- orthorhombic Cd5MgSTe5 in Pmm2: PBEsol+U conduction-band effective mass 0.08 m_0
- rhombohedral MgLa2HfO6 in R-3, with the lattice vectors of MgLa2GeO6: r²SCAN conduction-band effective mass 1.92 m_0
- C10H4N2S2 in P21/c, +2% biaxial strain in the (010) plane: r²SCAN+D3(BJ) maximum distance from S to its first-shell neighbors 1.728 angstrom
- HfNi6Ge6 in P6/mmm, +1.5% biaxial strain in the (0001) plane: GAM cell volume per atom 13.5 Å^3/atom
- monoclinic Ti2Nb4Mo8AlAg in C2/m, +0.8% uniaxial deformation along [100]: PBEsol cell volume per atom 15.9 Å^3/atom
- GaIn2N3 in Amm2: r²SCAN density 6.895 g/cm3, mean nearest-neighbour distance 2.061 angstrom, cell parameter a 4.820 angstrom, b 3.613 angstrom, c lattice constant 18.89 angstrom, In-site bond distance averaged over the first neighbor shell 2.163 angstrom
- Ba2In2O5 in Ima2, -1% biaxial strain in the (001) plane: PBEsol total energy per atom referenced to zero strain 2.056 meV atom⁻¹, average in-plane stress (σ_xx + σ_yy)/2 (tensile > 0) -1.865 GPa
- Sr2NiWO6 in I4/m, +2% uniaxial strain along [001], other dimensions held: HSEsol magnetic moment per atom 0.20 Bohr magnetons per atom
- Co4N in Pm-3m, +2% uniaxial strain along [001]: LDA cell volume per atom 9.8 Å^3/atom
- orthorhombic PbCdTe2 in Amm2: LDA DOS within ~0.2 eV of E_F 0.233 states/eV per atom
- FeCo2Al in P4/mmm: PBEsol formation enthalpy -0.32 eV/atom; vs measured: FeCo2Al (alloy, Pm-3m): formation enthalpy -90 kJ/mol (298 K, high-temperature direct synthesis calorimetry)
- delta-titanium(II) hydride, +2% uniaxial deformation along [110], cell otherwise fixed: LDA DOS within ~0.2 eV of E_F 0.547 states/eV per atom, average Fermi velocity 1.962 10⁵ m/s, total energy per atom referenced to zero strain 0.414 meV atom⁻¹, σ (uniaxial, tension positive) 2.950 GPa
- rhombohedral Mg2GaBiO6 in R3: vdW-DF2 lowest zone-centre optic mode frequency (negative when imaginary) 159.2 1/cm
- monoclinic K7In5Sb4O16 in P2: r²SCAN (remark: doubtful) conduction-band effective mass 1.85 m_0
- NiPt in Amm2: MS2 DOS within ~0.2 eV of E_F 0.616 states/eV per atom, spin polarization near E_F -41.93 %, largest local magnetic moment (spin contribution) 1.112 Bohr magnetons; vs measured: Ni0.5Pt0.5 (alloy, Fm-3m): ordered moment 0.28 μB (for Ni, magnetic diffuse neutron scattering)
- tetragonal YFeC2 in P4/nmm: PET-OMat-S (machine-learned potential) lowest zone-centre optic mode frequency (negative when imaginary) 114.2 1/cm
- triclinic C8H26Ga2N4 in P-1: HSE06+D3 calculated band gap 4.79 eV
- rhombohedral Cs4RbCuSb2 in R-3m, -1% uniaxial deformation along [1-100]: PET-MAD-S 1.6 (machine-learned potential) total energy per atom referenced to zero strain -0.107 meV atom⁻¹, σ (uniaxial, tension positive) 0.020 GPa
- CeBiTe in P4/nmm, -3% biaxial strain in the (100) plane: PBEsol spin polarization near E_F 86.71 %, largest local magnetic moment (spin contribution) 0.674 Bohr magnetons, total energy per atom referenced to zero strain 14.86 meV atom⁻¹, average in-plane stress (σ_xx + σ_yy)/2 (tensile > 0) -2.790 GPa
- tetragonal Hg2SiTe4 in I-42m: vdW-DF2 polycrystalline shear modulus in the Voigt-Reuss-Hill approximation 10.40 GPa, E_Hill 27.93 GPa, c11 43.29 GPa, c12 15.17 GPa, c13 28.15 GPa
- C28H24N2O4S4 in P-1, at 2 GPa: rVV10 (remark: doubtful: the cell isn't fully relaxed) conduction-band effective mass 1.65 m_0
- triclinic AlIn2Se3 in P1, +3.6% uniaxial deformation along [010], cell otherwise fixed: sX-LDA calculated direct band gap 1.143 eV
- orthorhombic dicobalt carbide in Pnnm, -2.25% uniaxial deformation along [100]: r²SCAN cell parameter a 4.225 angstrom, b 4.371 angstrom, c lattice constant 2.877 angstrom, density 8.117 g/cm3, mean nearest-neighbour distance 1.877 angstrom, shortest center-to-vertex distance in the Co coordination polyhedron 1.877 angstrom; vs measured: Co2C (Pnnm): a = 4.465 Å (powder, on the paper's own axes); unstrained Co2C (Pnnm): density 7.67 g/cm³ (X-ray density)
- tetragonal AgHg5Cu in I4mm: r²SCAN DOS within ~0.2 eV of E_F 0.319 states/eV per atom